| formula | space group | system | expt. | method | remark | result |
|---|---|---|---|---|---|---|
| Rh4CuAl5 | P4/mmm | -2.4% biaxial strain in the (001) plane | - | SOGGA11 | doubtful | density of states N(E) averaged over approximately EF ± 0.2 eV 0.281 states/eV per atom |
| chalcopyrite MgSiP2 | - | -0.5% uniaxial strain along [100] | unstrained MgSiP2 (chalcopyrite, I-42d): a = 5.72, c = 10.12 Å (298 K), density = 2.296 g/cm³ (X-ray) | HSE06 hybrid DFT | - | lattice constant c 10.20 Å; D_calc 2.293 g cm⁻³; average distance from each atom to its closest neighbor 2.319 Å; shortest P nearest-neighbour distance 2.246 Å; longest center-to-vertex distance in the P coordination polyhedron 2.247 Å; avg. transverse strain εT 0.193 % |
| Ga2Se2Te | I41md | -1.5% biaxial strain in the (001) plane | unstrained Ga2Se2Te (I41md): volume = 28.26 Å³/atom (diffraction) | DFT (PBEsol) | - | volume 27.6 Å3/atom |
| SnPbSi4CGe5 | R3, No. 146 | - | - | r2SCAN meta-GGA | - | volume 21.4 Å3/atom |
| keatite (SiO2) | P43212, No. 96 | -4.5% uniaxial strain along [110] | SiO2 (amorphous): electron mass = 0.5 m_e (film, tunnelling effective mass, thermally grown thin oxide, Fowler-Nordheim tunnelling) | DFT (PBEsol) | - | me* 0.54 m0 |
| Cs2RbLaF6 | Fm-3m, No. 225 | - | - | BLYP | - | calculated energy gap 5.74 eV |
| Pb2Cd2SSe3 | Cm | at 3 GPa | - | BEEF-vdW | - | hole eff. mass (directional harmonic avg.) 0.468 m0 |
| NbS2 | P63/mmc, No. 194 | started as P63/mmc | - | rVV10 | - | volume 19.7 Å3/atom |
| As4SeO7 | P-1, No. 2 | - | - | MACE-MPA-0+D3(BJ) (machine-learned potential) | - | volume 17.0 Å3/atom |
| Ni3Pt4Cu | P4/mmm, No. 123 | - | - | DFT-LDA | doubtful: it includes the strain energy of another functional's geometry | ΔHf -0.07 eV/atom |
| monoclinic VTe2 | - | +3.6% shear strain between [100] and [010] | - | r2SCAN+D3(BJ) | - | density of states N(E) averaged over approximately EF ± 0.2 eV 0.504 states/eV per atom; strain-induced change in total energy 3.172 meV atom⁻¹; shear component of the stress tensor 1.155 GPa |
| trirutile-type NiTa2O6 | - | - | - | r2SCAN meta-GGA | - | net magnetic moment μ 0.22 μB per atom |
| B2 TiCo | Pm-3m, No. 221 | - | - | TPSS | - | net magnetic moment μ 0.45 μB per atom |
| SrP2 | P21/m, No. 11 | - | - | DFT (PBEsol) | - | volume 22.1 Å3/atom |
| Mn5Fe | Amm2, No. 38 | - | - | DFT (PBEsol) | - | calculated energy gap 0.00 eV |
| ordered Sn0.5Ge0.5O2 | Cm, No. 8 | - | - | PBEsol+U | - | volume 12.8 Å3/atom |